{"formula": "rubidium thallium scandium bromide RbTl2ScBr6", "sg": "R-3", "xc": "r²SCAN+rVV10", "volume [Å³/atom]": 35.7}
{"formula": "Sc-Mg-Rh-Ga compound Sc4MgRhGa2", "sg": "R-3m", "xc": "r²SCAN", "bulk modulus [GPa]": 85}
{"formula": "nickel platinum sulfide NiPtS4", "sg": "P2/m", "xc": "HSE06", "calculated band gap [eV]": 0.42}
{"formula": "C4H8F2O6Pb2S2", "sg": "C2/c", "xc": "r²SCAN+rVV10", "volume [Å³/atom]": 10.9, "observed": "volume = 11.09 Å³/atom (150 K, diffraction)"}
{"formula": "Y4C2BiS", "sg": "P-6m2", "xc": "r²SCAN", "states at the Fermi level per eV per atom of its element (Y 4d)": 0.21, "states at the Fermi level per eV per atom of its element (C 2p)": 0.011, "states at the Fermi level per eV per atom of its element (Bi 6s)": 0.011, "states at the Fermi level per eV per atom of its element (Bi 6p)": 0.34, "states at the Fermi level per eV per atom of its element (S 3p)": 0.009}
{"formula": "Y-Au compound YAu", "sg": "Cmcm", "xc": "r²SCAN", "field gradient Vzz (Y) [×10²¹ V/m²]": 1.20, "field gradient's asymmetry (Y)": 0.72}
{"formula": "CrB-type YCo", "sg": "Cmcm", "xc": "r²SCAN", "mean Bader basin volume (Y) [Å³]": 17.6, "mean Bader basin volume (Co) [Å³]": 24.2}
{"formula": "strontium rhodium carbide SrRh3C", "sg": "Pm-3m", "xc": "r²SCAN", "calculated band gap [eV]": 0.00}
{"formula": "ordered InSb0.5As0.5", "sg": "P-4m2", "xc": "r²SCAN+rVV10", "bulk over shear modulus": 2.10, "longitudinal sound speed [km/s]": 3.88, "transverse sound speed [km/s]": 2.09, "mean sound speed [km/s]": 2.34, "Debye temperature [K]": 221, "minimum lattice thermal conductivity [W/(m K)]": 0.45}
{"formula": "C8H20Cl4O6Tc", "sg": "Fdd2", "xc": "r²SCAN+rVV10", "effective density of valence states at 300 K [per cm³]": 4.7e+20, "distance to the next valence band of its spin [eV]": 0.00, "distance to the valence top of the other spin [eV]": 0.41}
{"formula": "tantalum manganese ruthenium boride Ta2MnRu5B2", "sg": "P4/mbm", "xc": "r²SCAN", "energy of formation [eV/atom]": -0.51}
{"formula": "Sc2CrFeSi2C", "sg": "Cm", "xc": "r²SCAN", "elastic constant (C46) [GPa]": -0.2}
{"formula": "La6PSe5", "sg": "C2/m", "xc": "r²SCAN+rVV10", "states at the Fermi level per eV per atom of its element (La 5d)": 0.74, "states at the Fermi level per eV per atom of its element (La 4f)": 0.16, "states at the Fermi level per eV per atom of its element (P 3p)": 0.062, "states at the Fermi level per eV per atom of its element (Se 4p)": 0.059}
{"formula": "ordered Zr0.75Ti0.25Si", "sg": "Pm", "xc": "r²SCAN", "nearest neighbours (Si–Si) [Å]": 2.44, "nearest neighbours (Ti–Si) [Å]": 2.65, "nearest neighbours (Zr–Si) [Å]": 2.68}
{"formula": "Rb2CeSm2Se6", "sg": "C2/m", "xc": "HSE06", "remark": "4f levels left out", "calculated least direct gap [eV]": 2.14}
{"formula": "Ba-In-Sn compound Ba2In2Sn5", "sg": "P4/mmm", "xc": "r²SCAN", "permittivity at 633 nm (ε1)": -15, "permittivity at 633 nm (ε2)": 19}